First-principles data

* GaAlO3 (space group Cm), neutral O-site vacancy (VO) (next to 1 Al and 3 Ga), 30-site supercell: PBEsol mean outward displacement of first-shell atoms from the defect site -0.054 angstrom, maximum host-atom displacement 0.386 angstrom
* hafnium(IV) sulfide (space group I-42d), Al substituting for Hf (AlHf), dopant: Al, 25%: PBE theoretical largest energy gap near the Fermi level 1.885 eV, theoretical HOMO-LUMO gap 0.516 eV; vs experiment: undoped HfS2 (1T, CdI2-type, P-3m1): band gap 1.99 eV (300 K, optical absorption)
* CoNi (space group R-3m), (10-10) surface, 4.9 Å film: PBEsol near-Fermi-level density of states (DOS, window half-width ≈ 0.2 eV) 1.399 states/eV per atom, spin polarization near EF -77.45 %, maximum spin magnetic moment on a single atom 1.862 Bohr magnetons
* ordered Sb2Se1.5S1.5 (space group Pmn21): PBE+D3(BJ) average distance from S to the nearest atom 2.548 angstrom
* Ge3Si3N8 (space group Pm), neutral O interstitial, 28-atom cell: LDA maximum host-atom displacement 0.421 angstrom
* ordered NiGe0.5Si0.5 (space group P21/m): MACE-MPA-0 (machine-learned potential) cell volume per atom 13 A^3/atom
* AlInSe2 (space group P1): HSEsol theoretical band-gap energy 2.1 eV
* lutetium oxide fluoride(0001) surface (space group R-3m), 12.4 Å thick layer: HSE06@PBE theoretical band-gap energy 6.1 eV
* SnGe2N4 (space group Pm), neutral Ge-on-Sn antisite (site 2 of 2), 28-atom cell: PBE theoretical largest energy gap near the Fermi level 0.926 eV, theoretical HOMO-LUMO gap 0.926 eV
* Sr5Si3 (space group I4/mcm): PBEsol a-axis length 7.970 angstrom, unit-cell edge length c 15.65 angstrom; vs experiment: a = 8.089, c = 15.733 Å (298 K, diffraction)
* gallium mononitride: r2SCAN+D3(BJ) c44 98.19 GPa, VRH Poisson's ratio 0.260, longitudinal sound velocity vl (polycrystalline) 7.576 km s⁻¹, vt (polycrystal) 4.313 km s⁻¹, θD^el 636.5 K; vs experiment: C44 105 GPa (single crystal, 300 K), Poisson's ratio 0.23 (wurtzite), longitudinal speed of sound 7.8 km/s (from the single-crystal elastic constants), transverse speed of sound 4.44 km/s (from the single-crystal elastic constants), Debye temperature 600 K (wurtzite)
* Pb6S5Se (space group C2/m): PBE a-axis length 14.16 angstrom, lattice parameter b 4.269 angstrom, unit-cell edge length c 12.08 angstrom, density 7.452 g/cm^3, avg. NN distance rNN 2.997 angstrom, conventional-cell β 115.2 deg
* HfZr3Se7S (space group C2): r2SCAN ΔE_mix vs. C222 HfZr3S8 and C222 HfZr3Se8 -3.054 meV/atom
* AlIn3Sb3N (space group R3m): PBEsol cell volume per atom 28 A^3/atom
* YScSiO5 (space group C2), Cl substituting for O (ClO) (site 3 of 10), 1/20 substitution: r2SCAN+D3(BJ) total magnetization of the cell 1 Bohr magnetons, maximum spin magnetic moment on a single atom 0.275 Bohr magnetons
* Hf3Ru3BiAsP (space group P-6): SCAN (remark: doubtful: it includes the strain energy of another functional's geometry) ΔE_mix vs. P3 Hf3Ru3BiAs2 and P3 Hf3Ru3BiP2 -19.69 meV/atom